compound	space group	case	functional	remark	result	experiment
Ta2VO6	P4_2/mnm	+2% biaxial strain in the (001) plane	DFT-r2SCAN	not the ground state	lattice constant a 4.875 Å; lattice constant c 9.003 Å; density 7.899 g/cm³; mean distance to the nearest neighbour 2.003 Å; shortest distance from Ta to its first shell of neighbours 1.980 Å; longest distance from Ta to its first shell of neighbours 2.028 Å	unstrained Ta2VO6 (trirutile, P42/mnm): a = 4.758, c = 9.159 Å
WMo2Co	R-3m	-	DFT-r2SCAN	-	lattice constant a 2.721 Å; lattice constant c 27.97 Å; density 12.08 g/cm³; mean distance to the nearest neighbour 2.692 Å	-
CuBr3	R-3m	on the lattice of AgBr3	DFT-PBEsol	-	calculated band gap 0.0 eV	-
BaZrO3	I4/mcm	-	DFT-r2SCAN	doubtful: two programs disagree under PBEsol	mean distance to the nearest neighbour 2.266 Å	-
VCr5RhNi	Pmm2	-	PET-OMat-S (machine-learned potential)	without LO-TO splitting	highest zone-center phonon frequency 294 cm-1	-
Ca5CrSe6	C2/m	-	DFT-HSE06	-	net magnetic moment 0.3 μB/atom	-
Sr3LaAg4	R-3m	-	PET-OMAD-S (machine-learned potential)	-	formation energy -0.2 eV/atom	-
LuCrO4	I4_1/amd	spins alternating (001) planes	DFT-r2SCAN	-	lattice constant a 7.038 Å; lattice constant c 6.187 Å; density 6.306 g/cm³; mean distance to the nearest neighbour 1.797 Å	LuCrO4 (I41/amd): a = 7.027, c = 6.2 Å (diffraction)
trimanganese silicide (Mn3Si)	P6_3/mmc	-	DFT (LDA)	not the ground state; doubtful	volume 10 Å³/atom	Mn3Si (Fm-3m): volume = 11.71 Å³/atom (diffraction)
C2H6Se6	P21/c	-	r²SCAN+D3(BJ)-ATM	-	formation energy 0.2 eV/atom	-
Ti4CoNi8Al3	P4/mmm	at 8 GPa	MACE-MPA-0 (machine-learned potential)	-	volume 12 Å³/atom	-
CoPt6Fe5	Cmmm	-	PET-OMat-S (machine-learned potential)	-	bulk modulus 194 GPa	-
TiZr3SSe7	P3m1	-	HSE06+D3	-	calculated smallest direct gap 0.896 eV	-
CaTcF6	Fm-3m	-	DFT-r2SCAN	-	volume 18 Å³/atom	-
TaW2B4	Immm	+1.12% shear strain between [100] and [010]	DFT-r2SCAN	-	mean distance to the nearest neighbour 2.045 Å; shortest distance from B to its first shell of neighbours 1.824 Å; longest distance from B to its first shell of neighbours 1.824 Å	-
Ti3TaNb2GeSi2	Amm2	-	DFT-PBEsol	-	density of states within about 0.2 eV of the Fermi level 0.813 states/eV per atom	-